## γ-Sb2O3
HSE06+D3 results
cell volume per atom: 15.5 Å³ per atom
observed: Sb2O3 (Fd-3m): volume 17.17 Å³/atom (diffraction)

## Y3ZnN (Pm-3m)
r2SCAN results
cell volume per atom: 21.6 Å³ per atom

## Tl3AsSe4 (Pnma)
r2SCAN results
cell volume per atom: 31.2 Å³ per atom

## MgSb2 (C2/m)
r2SCAN+rVV10 results
cell volume per atom: 26.9 Å³ per atom

## Y4AgIn3 (Im-3m)
r2SCAN results
cell volume per atom: 26.0 Å³ per atom

## NaMgBO3 (C2/c)
r2SCAN results
cell volume per atom: 9.9 Å³ per atom
observed: volume 10.02 Å³/atom (295 K, diffraction)

## TaNbO2N2 (C2/m)
r2SCAN results
cell volume per atom: 13.5 Å³ per atom

## Mg2HgS3 (Fdd2)
r2SCAN+rVV10 results
cell volume per atom: 23.4 Å³ per atom

## CaGd4O7 (C2/m)
r2SCAN results
cell volume per atom: 15.0 Å³ per atom

## PrNdSb4 (C2/m)
LDA results
cell volume per atom: 27.9 Å³ per atom

## Sc3SiTe2 (C2/m)
r2SCAN+rVV10 results
cell volume per atom: 23.6 Å³ per atom

## ThCd3 (P63/mmc)
r2SCAN results
cell volume per atom: 24.9 Å³ per atom

## SrHg2In2 (I4/mmm)
r2SCAN results
cell volume per atom: 27.3 Å³ per atom

## BaMgSbF (P4/nmm)
r2SCAN results
cell volume per atom: 26.1 Å³ per atom

## Fe6CoSi (P4/mmm)
r2SCAN results
cell volume per atom: 11.4 Å³ per atom

## Sr2AuTaO6 (P21/m)
r2SCAN results
cell volume per atom: 14.2 Å³ per atom

## Ca2V3O8 (C2/m)
r2SCAN results
cell volume per atom: 12.0 Å³ per atom

## MnRhAl2 (P4/mmm)
r2SCAN results
cell volume per atom: 13.4 Å³ per atom

## Dy2NiReO6 (P21/c)
r2SCAN+U results
cell volume per atom: 11.5 Å³ per atom

## FeCo3Ge (R3m)
r2SCAN results
cell volume per atom: 11.5 Å³ per atom

## AgMgGaSe3 (I-42d)
r2SCAN+rVV10 results
cell volume per atom: 24.9 Å³ per atom

## Nb4O5 (P42/nmc)
r2SCAN results
cell volume per atom: 11.9 Å³ per atom
observed: volume 11.83 Å³/atom (diffraction)

## NiVF6 (R-3)
r2SCAN+U results
cell volume per atom: 12.0 Å³ per atom

## MgSnO3 (R3c)
r2SCAN+rVV10 results
cell volume per atom: 11.0 Å³ per atom